Computed values

Ta₂LuYO₈ (No. 3)
functional: SCAN
electron band mass: 1.86 m_e

In2TeSe, sheet
functional: r²SCAN
remark: doubtful
CBM depth below vacuum: 4.1 eV

TiTaSiGe (Pmmm), +2.25% biaxial strain in the (001) plane
functional: PET-OMat-S (machine-learned potential)
volume: 16 A^3/atom

SnCuO₂ (No. 99), -1.5% [100] uniaxial strain
functional: PBE+D3(BJ)
unit-cell parameter c: 4.074 Å
density ρ: 5.918 g/cm³
nearest-neighbor distance averaged over all atoms: 2.023 Å
shortest Sn nearest-neighbour distance: 2.249 Å
d_max from Sn to its first coordination shell: 2.265 Å
mean ε_trans: 0.686 %

Pd₂CaAs₂ (No. 139)
functional: PET-OMat-S (machine-learned potential)
volume: 19 A^3/atom

B2 RuAl (Pm-3m)
functional: PET-OMat-S (machine-learned potential)
volume: 14 A^3/atom
measured: volume 13.39 Å³/atom (diffraction)

ZnSiN₂ (No. 160)
functional: GGA-PBE
harmonic mean of the directional hole effective masses: 0.593 m_e

CoAg₂O₂ (No. 166)
functional: GGA-PBE
remark: doubtful
DOS near EF (about ±0.2 eV): 0.369 states/eV per atom
spin polarization around the Fermi energy: -48.41 %

Bi₃SbSe₆, 2D form, in-plane uniaxial ε = +2%, ⊥ shortest lattice translation, other dimensions kept constant
functional: GGA-PBEsol
CBM depth below vacuum: 5.2 eV

SnGe₂N₄ (No. 74), +2% equibiaxial strain in (001), other strain components zero
functional: r2SCAN+rVV10
electron band mass: 0.14 m_e

Ge₅Si₂C₃ (No. 8), pressurized to 8 GPa
functional: r²SCAN
computed electronic band gap: 0.0 eV

W₂ZnCdO₈ (No. 3), under biaxial strain of +1.5% in the (100) plane
functional: GGA-PBEsol
remark: doubtful
electron band mass: 1.98 m_e

PtFe (No. 166)
functional: GGA-PBE
E_f: -0.1 eV/atom
measured: PtFe (P4/mmm): formation enthalpy -46 kJ/mol (high-temperature direct synthesis calorimetry)

B₄AlSbAs₄ (No. 8)
functional: GGA-PBEsol
computed electronic band gap: 0.5 eV

FeLi₂Te₂ (No. 115), without spin polarization
functional: revPBE
volume: 25 A^3/atom

Au₂RbK (No. 225)
functional: MACE-MPA-0 (machine-learned potential)
volume: 35 A^3/atom

Ni2GeSi (Pmn21), -0.75% uniaxial strain along [001]
functional: GGA-PBEsol
lattice parameter along the a axis: 3.409 Å
lattice constant b: 5.235 Å
unit-cell parameter c: 5.572 Å
density ρ: 7.284 g/cm³
nearest-neighbor distance averaged over all atoms: 2.294 Å
shortest Ni nearest-neighbour distance: 2.255 Å

VTa₃O₁₀ (No. 6)
functional: LDA
volume: 13 A^3/atom

TaScSr₂O₆ (No. 38)
functional: MACE-MPA-0 (machine-learned potential)
E_f: -3.3 eV/atom

Ge2NBr (Pmn21), on the lattice of Ge2NCl
functional: rev-vdW-DF2
electron band mass: 0.29 m_e

NbTaP₂ (No. 174)
functional: GGA-PBEsol
remark: doubtful: it includes the strain energy of another functional's geometry
E_f: -0.5 eV/atom

LiGaF4 (R-3m), on the lattice of LiInF4
functional: HSE06@PBE
computed electronic band gap: 5.7 eV

ZrRuN₂ (No. 187)
functional: WC
DOS near EF (about ±0.2 eV): 0.680 states/eV per atom
Fermi-surface average of vF: 2.791 10⁵ m/s

Al, initially FCC
functional: GGA-PBE
volume: 16 A^3/atom
measured: volume 16.41 Å³/atom (diffraction)

Bi₂Hg₃S₂Cl₈ (No. 12), -3% equibiaxial strain in (001), other strain components zero
functional: LDA
computed direct band gap: 2.870 eV
measured: unstrained Bi2Hg3S2Cl8 (C2/m): band gap 3.26 eV (optical measurement)

Nb₂BiAgO₆ (No. 25)
functional: GGA-PBEsol
volume: 12 A^3/atom

AlGaIn₂O₆ (No. 146), under biaxial strain of +2.4% in the (0001) plane
functional: GGA-PBE
volume: 11 A^3/atom

Li2Ti2VO7 (P21/m)
functional: PBE+U
magnetic moment per atom: 0.1 μB per atom

Pt₈GeSi₇ (No. 6), shear strain of +1.5% between the [100] and [001] directions
functional: MACE-MPA-0 (machine-learned potential)
strain energy: 1.015 meV per atom
shear stress: 1.411 GPa

CuSrOS (No. 63)
functional: MACE-MPA-0 (machine-learned potential)
lowest optical phonon frequency at Γ (imaginary shown as negative): 49.55 cm-1

L10 FeNi, +1% equibiaxial strain in (001), other strain components zero
functional: GGA-PBE
lowest optical phonon frequency at Γ (imaginary shown as negative): 195.9 cm-1

Ta₂ScAlO₈ (No. 3)
functional: HSE
computed direct band gap: 5.457 eV